Calculated properties

BaSb2O6 (space group P-31m) | DFT-HSE06 | calculated VBM–CBM gap 4.88 eV
W3Ni (space group Pbcm, no. 57) | DFT-r2SCAN | volumetric mass density 17.43 g/cm³ | E_hull (compound itself excluded from the hull) 36 meV/atom | cohesive energy of the solid 7.13 eV/atom | density of states at the Fermi level 0.41 per eV per atom
Ag2MnV3S8 (space group R3m, no. 160) | r2SCAN+rVV10 | volumetric mass density 4.37 g/cm³ | E_hull (compound itself excluded from the hull) 9 meV/atom | cohesive energy of the solid 4.38 eV/atom | density of states at the Fermi level 0.46 per eV per atom
Li2Tl2SiTe4 (space group Ibam) | r2SCAN+rVV10 | calculated minimum direct band gap 1.47 eV
CuZn2AlTe4 (space group I-42m, no. 121) | DFT-HSE06 | calculated minimum direct band gap 2.26 eV
RuO(NO3)2 (space group P-421m, no. 113) | r2SCAN+rVV10 | calculated minimum direct band gap 0.81 eV
Al2S3 (space group Cc, no. 9) | DFT-r2SCAN | magnetic moment per atom 0.00 μB per atom
LaMnGa3 (space group Pm-3m, no. 221) | SCAN | mean atomic volume 20.1 Å³ per atom
Ti3AuSb5 (space group Pmmn, no. 59) | r2SCAN+rVV10 | volumetric mass density 8.31 g/cm³ | E_hull (compound itself excluded from the hull) 71 meV/atom | cohesive energy of the solid 4.00 eV/atom | density of states at the Fermi level 0.61 per eV per atom
Hf3WN6 (space group I212121, no. 24) | DFT-r2SCAN | volumetric mass density 10.82 g/cm³ | E_hull (compound itself excluded from the hull) 9 meV/atom | cohesive energy of the solid 7.05 eV/atom
Ni11IrTa6Te12 (space group Cm, no. 8) | r2SCAN+rVV10 | shear modulus G 29 GPa | modulus of elasticity in tension 74 GPa
CuIn2Si2N5 (space group Cmc21, no. 36) | r2SCAN+rVV10 | calculated minimum direct band gap 1.45 eV
fluorite-type BaCl2 | r2SCAN+rVV10 | mean atomic volume 32.3 Å³ per atom; vs experimental value: volume 32.95 Å³/atom (diffraction)
Mg5P3 (space group R-3m, no. 166) | r2SCAN+rVV10 | magnetic moment per atom 0.00 μB per atom
IrZn2Sb (space group Cmc21) | r2SCAN+rVV10 | magnetic moment per atom 0.00 μB per atom
TaIrB (space group Pnma, no. 62) | DFT-r2SCAN | shear modulus G 157 GPa | modulus of elasticity in tension 404 GPa